DFT results

HSEsol predicts that monoclinic In3GaNSb3 [#6] has a computed band gap Eg of 0.0 eV. DFT-r2SCAN gives rhombohedral ordered Ba0.25Ca0.75Ge2 [#155] (uniaxial [0001] strain of -3%) a computed band gap Eg of 0.0 eV. DFT-r2SCAN predicts that tetragonal Sr2PtH4 [#139] (under biaxial strain of +2% in the (001) plane) has a computed band gap Eg of 1.4 eV. DD-RSH-CAM gives anatase (TiO2) a computed band gap Eg of 4.5 eV. In the lab, it shows a band gap of 3.3 eV (anatase). r2SCAN0 predicts that orthorhombic BaPb2F6 [#71] has a computed band gap Eg of 6.8 eV. DFT (LDA) gives trigonal Ni3Ga2Zn [#164] a computed band gap Eg of 0.0 eV. DFT-HSE06 predicts that orthorhombic Ca3SiO [#74] (under biaxial strain of +2% in the (001) plane) has a computed band gap Eg of 0.6 eV. Experiment gives unstrained Ca3SiO (Imma) a band gap of 0.87 eV (powder, diffuse reflectance). DSH+SOC gives trigonal K3Ta2PO9 [#164] a computed band gap Eg of 4.9 eV.